Simulation summary

In experiments on In2Ge2O7 (C2/m), the volume is 12.73 Å³/atom (300 K, diffraction). MACE-MPA-0 (machine-learned potential) gives cubic In₂Ge₂O₇ a V/N of 11 Å³ per atom.
MEAM (force field) gives C₃Si₂ (space group R3m, #160) (under biaxial strain of -1% in the (11-20) plane) a V/N of 9 Å³ per atom.